Experiment gives unstrained CdSe (P63mc) a volume of 28.05 Å³/atom (diffraction). Calculations on zinc blende CdSe (under biaxial strain of +1.5% in the (111) plane) with PBE+D3(BJ) yield a volume of 29.1 Å³/atom.